Calculated properties

Within HSE06, CsBr2F (space group P4/nmm) is found to have a computed least direct gap of 3.17 eV.
Within r2SCAN, of the electrons alone, at long wavelengths, BaSr2SiO5 (space group I4/mcm) is found to have a refractive index of 1.835 and a birefringence of 0.016.
LiHgBS3 (space group Cc) was studied in r2SCAN, of the electrons alone, where its birefringence equals 0.529 and its refractive index equals 2.303.
Within r²SCAN, antiperovskite Cr3GaN (space group Pm-3m) (no spin) is found to have a formation energy of -0.11 eV/atom.
double perovskite La2MgZrO6 was studied in GGA-PBEsol, where its formation energy equals -3.37 eV/atom.
In experiments on ZrRuAs (P-62m), the band gap is 0 eV (Fe2P type, a metal, no gap). hexagonal ZrRuAs was studied in r2SCAN+rVV10, where its computed band gap equals 0.00 eV.
Li2MgSiS4 (space group Pc) was studied in r²SCAN, where its depth of absorption at 30.4 nm by TDDFT equals 454.9 nm, its depth of absorption at 58.4 nm by TDDFT equals 25.6 nm, its reflectance at 30.4 nm by TDDFT equals 0.13 %, its reflectance at 58.4 nm by TDDFT equals 5.8 % and its depth of absorption at 30.4 nm over that at 58.4 nm equals 17.7.
yttrium indate (space group R-3) was studied in r²SCAN, where its density equals 6.13 g/cm³ and its cohesive energy equals 5.82 eV/atom.
YCo2Ge2 (space group I4/mmm) was studied in phonons alone in PBEsol, at 300 K, where its mean free path of electrons at 300 K equals 8.9 nm.
Within DD-RSH-CAM with spin-orbit coupling, Hg2InSe3I (space group P2_1) is found to have a computed excess of the least direct gap over the band gap by DD-RSH-CAM of 0.00 eV.
Within r2SCAN+rVV10, HgAsO3 (space group P-31m) is found to have a computed band gap of 1.88 eV.
Within HSE06, CaZn(SeCN)4 (space group I-4) is found to have a computed least direct gap of 4.33 eV.
As measured, KSnSb (P63mc) has an optical gap of 0.54 eV (from a Tauc plot for an indirect gap, at an unstated temperature, by diffuse reflectance). Within GW (G₀W₀@r2SCAN), KSnSb (space group P63mc) (start: r²SCAN) is found to have a computed band gap of 0.98 eV.
PbLuCuSe2S (space group Pnma) was studied in r²SCAN, where its volume equals 23.1 Å³/atom.
Within r²SCAN, BeSiP2 (space group P-4m2) (carriers: holes, per-atom: 0.1) is found to have a superconducting temperature with 0.1 holes per atom in r2SCAN of 6.5 K, a superconducting temperature by anisotropic theory with 0.1 holes per atom in r2SCAN of 6.8 K, an electron-phonon coupling λ with 0.1 holes per atom in r2SCAN of 0.58 and a logarithmic mean energy of the phonons that couple with 0.1 holes per atom in r2SCAN of 31.1 meV.
Measurements on TlBiS2 (R-3m) find a volume of 26.59 Å³/atom (295 K, diffraction). Within r2SCAN+rVV10, TlBiS2 (space group R-3m) is found to have a volume of 26.8 Å³/atom.